First-principles data

crystal & symmetry & system & theory & remark & magnetic moment [Bohr magnetons per atom] & lab value \\
\hline
Mn2CoGe & F-43m & external pressure of 4 GPa & DFT (LDA) & - & 0.75 & Mn2CoGe (F-43m) at ambient pressure: saturation moment per atom 0.7475 μB (polycrystal, 5 K, SQUID) \\
TiTaO4 & P2/c & - & PBEsol+SOC & - & 0.17 & - \\
CaMnO2 & P4/mmm & - & DFT-PBEsol & not the ground state & 0.81 & - \\
Nb2Fe3Co & P63/mmc & external pressure of 4 GPa & GAM & - & 1.47 & - \\
TiMo2S6 & P-31m & in the TiSn2S6 lattice & DFT-HSE06 & - & 0.44 & - \\
MnSeSN3Cl2 & P-1 & - & r2SCAN+rVV10 & - & 0.25 & - \\
PdCo2PtGe2 & Amm2 & external pressure of 4.5 GPa & vdW-DF2 & - & 0.00 & - \\
GdNiAl4Ge2 & R-3m & - & DFT-PBEsol & - & 0.87 & saturation moment per atom 0.8413 μB (polycrystal, in a saturating field, 3 K, VSM magnetisation at 80 kOe) \\
Fe4P5O13 & P-1 & - & DFT-r2SCAN & not the ground state & 0.86 & - \\
FePtPd3Mn3 & Pmm2 & - & DFT-r2SCAN & not the ground state & 2.05 & - \\
HfMnAu6 & C2/m & - & HISS & - & 0.59 & - \\
Ir3Co4 & Immm & - & LDA (VWN) & - & 0.50 & - \\
beta-NiC2O4 & - & - & WC & - & 0.00 & - \\
Fe2PdPt6 & C2/m & - & HISS & - & 1.12 & - \\
Ba3Ta2CrO9 & P-3m1 & ε_[0001] = +2%, uniaxial & DFT (LDA) & - & 0.13 & - \\
NbRuCoIr & F-43m & - & LAK & - & 0.86 & - \\
Fe6AlSi & P4/mmm & - & DFT-HSE06 & doubtful: it relaxed to a cell whose proportions differ from the given one's by over 8% & 2.14 & Fe3Al0.5Si0.5 (alloy, Fm-3m): saturation moment per atom 1.18 μB (spontaneous magnetisation at 300 K, vibrating sample magnetometer) \\
ZrNi4Sb & F-43m & -1.2% biaxial strain parallel to (001) & SOGGA & - & 0.16 & - \\
Co & Fm-3m & ε_[001] = -2%, uniaxial & DFT-r2SCAN & - & 1.86 & unstrained Co (fcc, Fm-3m): saturation moment per atom 1.7 μB (bulk phase value) \\
MnPt3Ni12 & P4/mmm & - & WC & - & 0.72 & - \\
MoAu3 & I4/mmm & - & DFT-PBEsol & - & 0.23 & - \\
LaCoGe & P4/nmm & ↑↓↑↓ spin stacking of (001) planes & DFT-HSE06 & - & 0.00 & - \\
Ni13Co2 & C2/m & - & DFT-PBEsol & - & 0.77 & - \\
Rb2CuTlF6 & Fm-3m & - & AM05 & - & 0.03 & - \\